First-principles data

Within DFT-PBEsol, tantalum pentoxide [Cmmm] (-1% equibiaxial strain in (001)) is found to have an a of 3.807 angstrom, a length of lattice vector b of 12.89 angstrom, a lattice parameter c of 3.870 angstrom, a crystal density of 7.730 g cm⁻³, a nearest-neighbor distance averaged over all atoms of 1.923 angstrom and a minimum first-shell distance around Ta of 1.886 angstrom. In the lab, unstrained Ta2O5 (phase not stated) shows a density of 8.2 g/cm³ (given as specific gravity). Mo2SSe2Te [Cm] (2 GPa) was studied in PBE+D3(BJ), where its a equals 25.79 angstrom, its length of lattice vector b equals 3.274 angstrom, its lattice parameter c equals 5.664 angstrom, its crystal density equals 7.254 g cm⁻³, its nearest-neighbor distance averaged over all atoms equals 2.512 angstrom and its minimum first-shell distance around Mo equals 2.411 angstrom. Within DFT-r2SCAN, SiCO4 [P21] (+1.6% biaxial strain in the (010) plane) is found to have an a of 4.427 angstrom, a length of lattice vector b of 7.429 angstrom, a lattice parameter c of 4.553 angstrom, a crystal density of 2.641 g cm⁻³, a nearest-neighbor distance averaged over all atoms of 1.415 angstrom and a minimum first-shell distance around C of 1.364 angstrom. Within DFT-PBEsol, ScGaP2O8 [P-4] (+1% equibiaxial strain in (001)) is found to have an a of 5.223 angstrom, a lattice parameter c of 7.673 angstrom, a crystal density of 2.417 g cm⁻³, a nearest-neighbor distance averaged over all atoms of 1.599 angstrom, a minimum first-shell distance around Sc of 1.953 angstrom and a first-shell Sc bond distance (max.) of 1.953 angstrom. ordered Ge0.5Si0.5O2 [Cmmm] (+1.6% strain applied along the [100] axis) was studied in DFT-PBEsol, where its a equals 6.159 angstrom, its length of lattice vector b equals 6.140 angstrom, its lattice parameter c equals 2.770 angstrom, its crystal density equals 5.222 g cm⁻³, its nearest-neighbor distance averaged over all atoms equals 1.818 angstrom and its minimum first-shell distance around Si equals 1.792 angstrom. Mn3Ni6InGa2 [P-3m1] (-2.4% equibiaxial strain in (0001)) was studied in DFT-PBE, where its a equals 4.054 angstrom, its lattice parameter c equals 10.50 angstrom, its crystal density equals 8.571 g cm⁻³, its nearest-neighbor distance averaged over all atoms equals 2.475 angstrom, its minimum first-shell distance around Mn equals 2.443 angstrom and its first-shell Mn bond distance (max.) equals 2.970 angstrom. V3RuCo2Si3 [Imm2] (+2.4% biaxial strain in the (001) plane) was studied in DFT-PBEsol, where its a equals 3.957 angstrom, its length of lattice vector b equals 12.20 angstrom, its lattice parameter c equals 5.295 angstrom, its crystal density equals 5.922 g cm⁻³, its nearest-neighbor distance averaged over all atoms equals 2.356 angstrom and its minimum first-shell distance around Ru equals 2.330 angstrom. Within DFT-PBE, Li4NiZnSi2 [P-3m1] is found to have an a of 4.074 angstrom and a lattice parameter c of 16.42 angstrom. B3 aluminum phosphide was studied in DFT-PBE, where its a equals 5.511 angstrom, its crystal density equals 2.299 g cm⁻³, its nearest-neighbor distance averaged over all atoms equals 2.387 angstrom, its minimum first-shell distance around Al equals 2.387 angstrom and its first-shell Al bond distance (max.) equals 2.387 angstrom. In experiments on AlP (F-43m), a = 5.42 Å (zinc blende) and the density is 2.4 g/cm³ (cubic, 300 K). InAl2NP2 [I-4m2] was studied in DFT-PBE, where its a equals 3.762 angstrom, its lattice parameter c equals 15.39 angstrom, its crystal density equals 3.732 g cm⁻³ and its nearest-neighbor distance averaged over all atoms equals 2.220 angstrom. zinc silicon nitride [P-6m2] was studied in r2SCAN+D3(BJ), where its a equals 3.121 angstrom, its lattice parameter c equals 5.403 angstrom, its crystal density equals 4.424 g cm⁻³ and its nearest-neighbor distance averaged over all atoms equals 1.802 angstrom. Within DFT-PBEsol, BiFeO3 [R3c] (-1% biaxial strain in the (0001) plane) (remark: not the ground state) is found to have an a of 5.399 angstrom, a lattice parameter c of 13.52 angstrom, a crystal density of 9.135 g cm⁻³, a nearest-neighbor distance averaged over all atoms of 2.018 angstrom, a minimum first-shell distance around Fe of 1.932 angstrom and a first-shell Fe bond distance (max.) of 1.971 angstrom. As measured, unstrained BiFeO3 (rhombohedral perovskite, R3c) has a = 5.581, c = 13.876 Å (powder, calcined at 800 C, multiphase sample, XRD Rietveld). As measured, unstrained BiFeO3 (perovskite, R3c) has a density of 8.331 g/cm³ (from unit-cell volume). An atomically thin sheet of In6TeS5 was studied in DFT-PBEsol, where its a equals 6.752 angstrom, its nearest-neighbor distance averaged over all atoms equals 2.543 angstrom, its thickness excluding van der Waals radii equals 5.502 angstrom, its minimum first-shell distance around S equals 2.509 angstrom and its first-shell S bond distance (max.) equals 2.530 angstrom. Within DFT-PBEsol, Co4NiSi10 [R-3m] is found to have an a of 3.761 angstrom, a lattice parameter c of 46.14 angstrom, a crystal density of 5.071 g cm⁻³, a nearest-neighbor distance averaged over all atoms of 2.286 angstrom, a minimum first-shell distance around Si of 2.263 angstrom and a first-shell Si bond distance (max.) of 2.670 angstrom. Within DFT-PBE, Sr2HfNbO6 [P4/mmm] is found to have an a of 4.105 angstrom, a lattice parameter c of 8.224 angstrom, a crystal density of 6.503 g cm⁻³ and a nearest-neighbor distance averaged over all atoms of 2.212 angstrom. Within DFT-PBE, Sr2ZrHfO6 [I4/m] is found to have an a of 5.797 angstrom, a lattice parameter c of 8.364 angstrom, a crystal density of 6.391 g cm⁻³ and a nearest-neighbor distance averaged over all atoms of 2.197 angstrom. Within DFT-PBEsol, La2YTaO7 [Cmmm] (at 5 GPa) is found to have an a of 7.297 angstrom, a length of lattice vector b of 10.80 angstrom, a lattice parameter c of 3.893 angstrom, a crystal density of 7.139 g cm⁻³, a nearest-neighbor distance averaged over all atoms of 2.123 angstrom and a minimum first-shell distance around Y of 2.346 angstrom. WMo2 [Fmmm] (+2% strain applied along the [010] axis) was studied in DFT-PBE, where its a equals 3.155 angstrom, its length of lattice vector b equals 4.576 angstrom, its lattice parameter c equals 13.35 angstrom, its crystal density equals 12.95 g cm⁻³, its nearest-neighbor distance averaged over all atoms equals 2.725 angstrom and its minimum first-shell distance around W equals 2.731 angstrom. K2Au3 [Immm] (+3.6% equibiaxial strain in (001)) was studied in DFT-r2SCAN, where its a equals 5.081 angstrom, its length of lattice vector b equals 5.697 angstrom, its lattice parameter c equals 9.781 angstrom, its crystal density equals 7.849 g cm⁻³, its nearest-neighbor distance averaged over all atoms equals 3.045 angstrom and its minimum first-shell distance around K equals 3.335 angstrom. As measured, K2Au3 (Immm) has a = 4.875, b = 5.454, c = 10.004 Å (single crystal, 291 K, single-crystal X-ray diffraction, on the paper's own axes). VSn3S8 [P2/m] (+0.75% strain applied along the [100] axis) was studied in PBE+D3(BJ), where its a equals 6.349 angstrom, its length of lattice vector b equals 3.563 angstrom, its lattice parameter c equals 11.20 angstrom, its crystal density equals 4.349 g cm⁻³, its nearest-neighbor distance averaged over all atoms equals 2.491 angstrom and its minimum first-shell distance around S equals 2.369 angstrom. ordered In0.4Ga0.6P [R3m] was studied in DFT-PBEsol, where its a equals 3.967 angstrom, its lattice parameter c equals 48.83 angstrom, its crystal density equals 4.444 g cm⁻³, its nearest-neighbor distance averaged over all atoms equals 2.400 angstrom, its minimum first-shell distance around In equals 2.485 angstrom and its first-shell In bond distance (max.) equals 2.540 angstrom. Within PBE+D3(BJ), In3GaSe2S2 [P3m1] (-1% equibiaxial strain in (0001)) is found to have an a of 3.846 angstrom, a lattice parameter c of 16.41 angstrom, a crystal density of 5.027 g cm⁻³, a nearest-neighbor distance averaged over all atoms of 2.543 angstrom, a minimum first-shell distance around S of 2.525 angstrom and a first-shell S bond distance (max.) of 2.528 angstrom. Within DFT-PBE, CaFe2AlC3 [P63/mmc] is found to have an a of 3.298 angstrom and a lattice parameter c of 16.90 angstrom. ordered W0.25Mo0.75Te2 [Imm2] (-0.5% strain applied along the [100] axis) was studied in rev-vdW-DF2, where its a equals 3.517 angstrom, its length of lattice vector b equals 28.16 angstrom, its lattice parameter c equals 6.129 angstrom, its crystal density equals 8.164 g cm⁻³, its nearest-neighbor distance averaged over all atoms equals 2.730 angstrom and its minimum first-shell distance around W equals 2.734 angstrom.